ordered Cu3Ta0.5Nb0.5S4 (No. 115) was studied in the study of doping limits (r2SCAN, against HSE06's band edges), where its n-type pinning energy below the CBM equals 0.68 eV, its p-type Fermi-level pinning energy above the valence-band maximum equals -0.19 eV and its min(n-type doping limit below CBM, p-type doping limit above VBM) equals -0.19 eV.
rhenium tetraphosphide (No. 2) (carriers: electrons) was studied in HSE06 with spin-orbit coupling where it matters, at 300 K, where its n-type DOS effective mass md* at the HSE06 level equals 0.53 m0.
MgZr2O5 (No. 63) was studied in r2SCAN meta-GGA, where its D_calc equals 4.42 g/cc, its decomposition energy (negative if stable) equals 54 meV/atom and its E_coh per atom equals 6.91 eV per atom.
Within r2SCAN meta-GGA, ZnAl2Se2S2 (No. 5) is found to have a net magnetic moment μ of 0.00 μ_B/atom.
A neutral O vacancy in Ba2MgUO6 (Fm-3m) (O-rich) was studied in r2SCAN meta-GGA, where its defect formation energy equals 4.69 eV.
Within r2SCAN+U+rVV10, rubidium tetrachloroferrate(III) (No. 62) is found to have an average volume per atom of 29.7 Å³ per atom. In experiments on it, the volume is 31.08 Å³/atom (293 K, diffraction).
Within r2SCAN meta-GGA, Zr2Sb2H (No. 115) is found to have a net magnetic moment μ of 0.00 μ_B/atom.
Within HSE06 hybrid DFT, Al2Si2O7 (No. 15) is found to have an average volume per atom of 10.6 Å³ per atom.
The (001) surface plane of Sc3InS6 (No. 141) was studied in r2SCAN meta-GGA, where its VBM depth below vacuum equals 6.10 eV.
Within r2SCAN meta-GGA, the (010) surface plane of Ba2SrO3 (No. 71) is found to have a surface energy γ of 0.46 J/m2.
YZrSn (No. 129) was studied in r2SCAN meta-GGA (remark: the magnetic order is undecided), where its net magnetic moment μ equals 0.05 μ_B/atom.
The (2-1-13) surface of Ru4AlGe3 (R3) was studied in r2SCAN meta-GGA, where its surface energy γ equals 1.98 J/m2.
Within r2SCAN meta-GGA, MgCu3 (No. 194) is found to have an E_f of -0.06 eV per atom.
Within r2SCAN+rVV10, the (001) surface of Cs2SiAs2 (Ibam) (atoms: as cut) is found to have an ionization potential (semilocal DFT) of 3.80 eV and a depth of the conduction band minimum below the vacuum level in semilocal DFT of 2.43 eV.
Within DFT (PBEsol), Pd2Ag2Al (No. 139) is found to have an average volume per atom of 15.1 Å³ per atom.
Cu5Ge2 (Cmcm) was studied in revTPSS, where its E_f equals 0.01 eV per atom.
Zr3Fe4Si4 (No. 71) was studied in r2SCAN meta-GGA, where its degree of elongation of the equilibrium particle shape equals 1.04, its flatness of the Wulff construction equals 1.12, its Wulff area ratio A_{hkl}/A_total for the dominant form equals 41 %, its Wulff-averaged surface energy equals 2.024 J/m2, its E_f of a 5 nm nanoparticle equals -0.386 eV per atom and its sphericity of the equilibrium crystal shape equals 0.95.
Within r2SCAN+rVV10, Cd4TeSe2S (I-42m) is found to have a D_calc of 5.51 g/cc, a decomposition energy (negative if stable) of 11 meV/atom and an E_coh per atom of 2.70 eV per atom.
Within r2SCAN meta-GGA, Hf3GeO8 (No. 121) (gap: HSE06, wavelength: 589, thickness: 500) is found to have a calculated Kane energy at the minimum direct band gap of 0.33 eV.
Sr32V7WN32 (No. 1) was studied in r2SCAN meta-GGA, where its highest magnetic moment on any atom equals 0.03 μB and its magnetic polarization J equals 0.01 T.
Within r2SCAN meta-GGA, the (110) surface plane of ScCd8Al7Sb8Te8 (No. 1) is found to have a surface energy γ of 0.49 J/m2.
Within the Bethe-Salpeter equation (on r2SCAN's bands, from HSE06's gap), indium niobate (No. 13) (gap: HSE06) is found to have an E_opt (lowest bright exciton, band gap from HSE06) of 4.29 eV.
Within r2SCAN meta-GGA, the (211) surface of Mg16S15Cl (I-43m) is found to have a surface energy γ of 0.66 J/m2.
Within r2SCAN meta-GGA, W3Cr5 (Amm2) is found to have a bulk modulus K of 183 GPa.
Within r2SCAN meta-GGA, the (152) surface plane of ordered Cd0.2Zn0.8Te0.8S0.2 (No. 44) is found to have a surface energy γ of 0.34 J/m2.
The (11-20) surface plane of zinc orthostannate (No. 148) was studied in r2SCAN meta-GGA, where its surface energy γ equals 1.01 J/m2.
LiPdPb4 (I4/mcm) was studied in r2SCAN+rVV10, where its D_calc equals 10.71 g/cc, its decomposition energy (negative if stable) equals 9 meV/atom, its E_coh per atom equals 3.29 eV per atom and its density of states at the Fermi energy equals 0.39 per eV per atom.
UPt2Ga (No. 194) was studied in r2SCAN meta-GGA, where its highest magnetic moment on any atom equals 2.05 μB, its magnetic polarization J equals 0.00 T, its abs((N_↑ − N_↓)/(N_↑ + N_↓)) at EF equals 0.00 % and its energy advantage of parallel spin alignment over the best alternative arrangement equals -31 meV per magnetic atom.
BaInP (No. 62) was studied in r2SCAN+rVV10, where its average volume per atom equals 29.9 Å³ per atom.
Within r2SCAN meta-GGA, interstitial B in Sc6IrO12 (No. 148) (remark: may include the filling of a band) is found to have a B binding energy (one added atom) of 3.62 eV.
Bi12In3CrO28 (No. 1) was studied in r2SCAN meta-GGA (remark: the magnetic order is undecided), where its highest magnetic moment on any atom equals 0.20 μB, its magnetic polarization J equals 0.02 T and its energy advantage of parallel spin alignment over the best alternative arrangement equals 0.0 meV per magnetic atom.
Ag2HgSnSe3S (No. 8) was studied in HSE06 hybrid DFT, where its HSE06 hole complexity factor equals 0.8, its HSE06 hole effective mass along the lightest direction equals 0.52 m0, its HSE06 hole effective mass along the heaviest direction equals 1.02 m0, its smallest HSE06-calculated vertical energy distance from the hole band to the next band near the VB edge equals 0.05 eV, its assured valence-band Fermi surface complexity factor Nv*K* from HSE06 equals 0.8 and its assured hole density-of-states effective mass (HSE06) equals 0.64 m0.